{"formula": "Na3P", "sg": "P6/mmm", "xc": "LDA", "calculated Eg^dir [eV]": 0.279}
{"formula": "Mn2AlB2 MAB phase", "sg": "Cmmm", "case": "+3% biaxial strain in the (001) plane", "xc": "r²SCAN+rVV10", "density of states N(E) averaged over approximately EF ± 0.2 eV [states/eV per atom]": 0.435, "spin polarisation in the vicinity of the Fermi level [%]": 14.58, "maximum local spin moment [Bohr magnetons]": 0.845, "measured": "unstrained Mn2AlB2 (Cmmm): ordered moment = 0.71 μB (for Mn, 1.6 K, neutron powder diffraction)"}